Simulation summary

crystal, space group, case, theory, remark, result, expt.
CsKZn2As2, P-3m1, "(11-20) surface, 4.2 Å film", HSE12, -, calculated direct band gap 2.045 eV, -
In2TiO3, Pnma, "(100) surface, 12.0 Å film", DFT-HSE06, -, calculated direct band gap 1.802 eV, -
ordered Ga₀.₄Al₀.₆As (010), "Cm, monoclinic", d_slab = 6.0 Å, DFT-r2SCAN, -, calculated direct band gap 0.959 eV, -
orthorhombic lanthanum yttrium oxide (001), -, d_slab = 5.8 Å, HISS, -, calculated direct band gap 5.055 eV, -
InSbSSe₂, "P3m1, trigonal", -, HSEsol, -, calculated direct band gap 0.839 eV; harmonic average of the effective mass of holes over crystal directions 0.500 m_e, -
Ca₂Hf₃O₈, "C2/m, monoclinic", -, GW (G0W0 from r²SCAN), -, calculated direct band gap 6.594 eV, -
CdSiN2, Pna21, "(010) surface, 10.0 Å film", DFT-HSE06, -, calculated direct band gap 2.942 eV, -
InGeTe3, R-3, -, HSE06+D3, -, calculated direct band gap 1.332 eV, -
Pb₂Bi₂S₅, "P3̄m1, trigonal", "isolated sheet, thickness of 2 layers", LAK, -, calculated direct band gap 1.403 eV, -
TiSiC₂ (112̄0), "P3m1, trigonal", d_slab = 8.1 Å, DFT-HSE06, -, calculated direct band gap 1.850 eV, -
cadmium iodide, "P3̄m1, trigonal", "isolated sheet, thickness of 4 layers", HISS+SOC, -, calculated direct band gap 3.534 eV, "CdI2 (P63mc): smallest direct gap = 3.8 eV (at an unstated temperature, by optical reflectivity, on a single crystal)"
KPbF₂Br (110), "Cmcm, orthorhombic", d_slab = 10.8 Å, DFT-HSE06, -, calculated direct band gap 4.976 eV, -
YSbS3, P21/m, "(010) surface, 12.2 Å film", vdW-DF3-opt1, -, calculated direct band gap 1.506 eV, -
CaNiO₃, "R3̄c, rhombohedral", -, DFT-r2SCAN, doubtful: the gap is so narrow that the bands may be crossed or inverted, calculated direct band gap 0.115 eV, -
HfO2, Pmn21, "(100) surface, 3.4 Å film", DFT-HSE06, -, calculated direct band gap 5.684 eV, bulk HfO2 (phase not stated): smallest direct gap = 5.9 eV
RbGaSbH (112̄0), "P3m1, trigonal", d_slab = 4.4 Å, DFT-HSE06, -, calculated direct band gap 1.929 eV, -